Calculated properties

Cd2HgS3 (space group P3m1) by PBEsol => length of lattice vector a 4.132 Å, lattice parameter c 20.22 Å, theoretical density 5.794 g/cm3, nearest-neighbor distance averaged over all atoms 2.527 Å, average distance from S to its 4 nearest neighbors 2.529 Å
WMoN2 (space group P3m1) by PBEsol => length of lattice vector a 2.836 Å, lattice parameter c 11.41 Å
hexagonal diamond (carbon), N_C, substituted fraction x = 1/48 by PBEsol => length of lattice vector a 2.496 Å, lattice parameter c 4.157 Å, average bond length at the dopant site (4 nearest neighbors) 1.560 Å, lattice volume change on a per-atom basis -0.296 %
CdK2O6Se2 (space group R-3m), Sr_K, 25% Sr doping by PBEsol => length of lattice vector a 5.750 Å, lattice parameter c 18.74 Å, average bond length at the dopant site (9 nearest neighbors) 2.865 Å, lattice volume change on a per-atom basis 0.732 %
LiMnO4V (space group Cmcm) by r²SCAN (remark: not the ground state) => length of lattice vector a 5.751 Å, lattice constant b 8.622 Å, lattice parameter c 6.296 Å; vs observed: a = 5.764, b = 8.742, c = 6.363 Å (297 K, diffraction, on the paper's own axes)
Pt2Si3 (space group P63/mmc) by PBEsol => length of lattice vector a 3.903 Å, lattice parameter c 11.97 Å, theoretical density 9.973 g/cm3, nearest-neighbor distance averaged over all atoms 2.456 Å, minimum distance between any two atoms 2.413 Å; vs observed: Pt2Si3 (P63/mmc): a = 3.841, c = 11.924 Å (film, X-ray diffraction)
beta-silicon nitride, C_N (site 2 of 2), substituted fraction x = 1/16 by PBE => length of lattice vector a 7.678 Å, lattice parameter c 2.943 Å, average bond length at the dopant site (3 nearest neighbors) 1.811 Å, lattice volume change on a per-atom basis 1.322 %
AlAs2Ga (space group P1), Pb_Al (site 1 of 3), substituted fraction x = 1/6 by PBE => length of lattice vector a 4.109 Å, lattice constant b 7.122 Å, lattice parameter c 10.88 Å, average bond length at the dopant site (4 nearest neighbors) 2.753 Å, lattice volume change on a per-atom basis 3.994 %
C7GeSi8 (space group Pm), B_C (site 7 of 7), 7.14% B doping by r²SCAN => length of lattice vector a 5.588 Å, lattice constant b 3.131 Å, lattice parameter c 10.69 Å, average bond length at the dopant site (4 nearest neighbors) 1.954 Å, lattice volume change on a per-atom basis 1.321 %
A15 IrTi3, Pt_Ir, substituted fraction x = 1/8 by PBE => length of lattice vector a 5.015 Å, average bond length at the dopant site (12 nearest neighbors) 2.819 Å, lattice volume change on a per-atom basis 0.213 %
Ge7Sn (space group Cm), As_Ge (site 7 of 7), substituted fraction x = 1/28 by PBEsol => length of lattice vector a 15.16 Å, lattice constant b 4.103 Å, lattice parameter c 7.114 Å, average bond length at the dopant site (4 nearest neighbors) 2.544 Å, lattice volume change on a per-atom basis 0.405 %
N5Nb4Ta (space group P-6m2) by PBEsol => length of lattice vector a 2.933 Å, lattice parameter c 14.30 Å